DFT results

Ag5PdAl (P1), at 12 GPa by EAM (force field) -> volume 15 Å³ per atom
InN (P42/mnm), -1% biaxial strain in the (001) plane by AM05 -> volume 16 Å³ per atom; vs observed: unstrained InN (P63mc): volume 15.39 Å³/atom (diffraction)
Cd4 Mg1 S4 Te1 (R3m, No. 160), +1.2% uniaxial strain along [0001] by HISS -> volume 26 Å³ per atom
Ba3ZrTi2O9 (Amm2), at 3 GPa by PET-OMAD-S (machine-learned potential) -> volume 13 Å³ per atom
CdInBiTe (R3m) by DFT (PBEsol) -> volume 36 Å³ per atom
F6 Mg1 Sr1 Zn1 (P312, No. 149), +0.5% biaxial strain in the (0001) plane by PET-MAD-S 1.6+D3(BJ) (machine-learned potential) -> volume 14 Å³ per atom
CsPbBr3 (P4/mbm), -1.2% biaxial strain in the (001) plane by HSE06 hybrid DFT -> volume 41 Å³ per atom; vs observed: unstrained CsPbBr3 (Pnma): volume 39.66 Å³/atom (293 K, diffraction)
hexagonal WO3 (P6/mmm, No. 191), +1% biaxial strain in the (11-20) plane by PET-OMat-S (machine-learned potential) -> volume 16 Å³ per atom; vs observed: unstrained WO3 (P6/mmm): volume 14.99 Å³/atom (diffraction)